Computed values

stishovite (SiO2) (P42/mnm)
functional: HSEsol
computed VBM–CBM gap: 7.5 eV
measured: optical gap = 8.75 eV (single crystal, 290 K, optical absorption threshold)

Ga6AlSb2As5 (Cm)
functional: GFN1-xTB (tight binding)
remark: without LO-TO splitting
highest Γ-point phonon frequency: 334 cm⁻¹

Co (Im-3m, cubic)
functional: GGA-PBEsol
total magnetic moment per atom: 1.7 μB/atom
measured: saturation moment per atom = 1.41 μB (bcc)

MoSeTe (P-6m2, hexagonal), -3% equibiaxial strain in (0001)
functional: rev-vdW-DF2
(0001) out-of-plane strain: 1.546 %

HfTi5N6 (P-1, triclinic), -1.2% equibiaxial strain in (100)
functional: r²SCAN
maximum distance from Hf to its first-shell neighbors: 2.182 Å
(100) out-of-plane strain: 0.538 %

ordered Si1.5Ge1.5N4 (R3, rhombohedral)
functional: GGA-PBE
remark: doubtful: it includes the strain energy of another functional's geometry
E_form: -0.4 eV atom⁻¹

ordered MoS1.75Se0.25 (Cm, monoclinic), -1.6% equibiaxial strain in (100)
functional: r2SCAN+D3(BJ)
V/N: 18 Å³/atom

Cd2SeTe (R3m)
functional: PET-MAD-S 1.6+D3(BJ) (machine-learned potential)
remark: without LO-TO splitting
highest Γ-point phonon frequency: 174 cm⁻¹

VHfTaC3 (P-3m1), +0.8% uniaxial strain along [0001]
functional: GGA-PBE
V/N: 11 Å³/atom

Pt8Ga2Te (P4/mmm)
functional: SevenNet-0 (machine-learned potential)
V/N: 17 Å³/atom

beta-tin Ge
functional: PET-OMat-S (machine-learned potential)
lowest Γ-point phonon frequency excluding acoustic modes (imaginary reported as negative): 91.87 cm⁻¹

Li2ScTaTe4 (P2/m)
functional: GGA-PBE
electronic density of states near the Fermi level (within about 0.2 eV): 0.499 states/eV per atom

AlN, external pressure of 12 GPa
functional: DFT-LDA
⟨ε∞⟩: 4.446
directionally averaged long-wavelength refractive index: 2.109
refractive index difference ne − no: 0.053
measured: AlN (P63mc) at ambient pressure: electronic permittivity = 4.6, refractive index = 2.2

HfTiV2O8 (Imm2, orthorhombic), +0.8% equibiaxial strain in (001)
functional: DFT-LDA
V/N: 10 Å³/atom

LaCu2Si2 (I4/mmm, tetragonal)
functional: DFT-LDA
electronic density of states near the Fermi level (within about 0.2 eV): 0.286 states/eV per atom

anatase TiO2 (I41/amd, tetragonal), (001) in-plane biaxial strain of +3%, no out-of-plane cell relaxation
functional: GGA-PBEsol
energy difference ΔE with respect to the unstrained lattice: 29.38 meV atom⁻¹
average in-plane stress (tensile positive): 12.78 GPa

Ge2Al2O5 (P-3m1, trigonal)
functional: rVV10
theoretical density: 4.500 g/cm^3
mean nearest-neighbour distance: 2.087 Å
lattice parameter a: 3.020 Å
cell length c: 13.04 Å
average distance from the Al site to its 3 nearest neighbors: 1.856 Å

Ba2FeWO6 double perovskite (Fm-3m, cubic), (001) in-plane biaxial strain of +2%, no out-of-plane cell relaxation
functional: GGA-PBEsol
electronic density of states near the Fermi level (within about 0.2 eV): 0.268 states/eV per atom
degree of spin polarisation around EF: -100 %
largest single-site spin moment (m_max): 3.653 μ_B
energy difference ΔE with respect to the unstrained lattice: 9.491 meV atom⁻¹
average in-plane stress (tensile positive): 5.725 GPa
measured: unstrained Ba2FeWO6 (I4/m): ordered moment = 3.49 μB (for Fe, 10 K, neutron powder diffraction)

Si4Ge3C (P-43m), -3% biaxial strain in the (001) plane
functional: GFN1-xTB (tight binding)
V/N: 19 Å³/atom

TiSi2NbC4 (P3m1, trigonal)
functional: GGA-PBEsol
lattice parameter a: 3.179 Å
cell length c: 10.84 Å
theoretical density: 4.289 g/cm^3
mean nearest-neighbour distance: 1.938 Å
minimum first-shell coordination distance d_min of Nb: 2.043 Å
maximum distance from Nb to its first-shell neighbors: 2.131 Å

rock-salt SnSe (Fm-3m), +1.5% uniaxial strain along [001], other dimensions held
functional: DFT-LDA
remark: without LO-TO splitting
highest Γ-point phonon frequency: 51 cm⁻¹

Hf3Zr3N4O6 (Cm, monoclinic)
functional: AM05
remark: doubtful: it includes the strain energy of another functional's geometry
E_form: -2.7 eV atom⁻¹

TiSnS4, 2D sheet, under an in-plane biaxial strain of +1.5%
functional: MACE-MPA-0 (machine-learned potential)
energy difference ΔE with respect to the unstrained lattice: 4.162 meV atom⁻¹
avg. in-plane σ2D (tension > 0): 1.147 N/m

rock salt AlAs (Fm-3m, cubic)
functional: WC
remark: doubtful: it includes the strain energy of another functional's geometry
E_form: -0.2 eV atom⁻¹
measured: AlAs (cubic, F-43m): formation enthalpy = -116.3 kJ/mol (298 K)